DFT results

orthorhombic tantalum disilicide (TaSi2) (Fddd, orthorhombic)
functional: PET-OMat-S (machine-learned potential)
atomic volume: 15 Å³ per atom
experiment: TaSi2 (P6422): volume = 14.47 Å³/atom (diffraction)

monoclinic Hf2IrPdSi2 (P2_1/c, monoclinic), superlattice period 2 + 2
functional: HSE
atomic volume: 16 Å³ per atom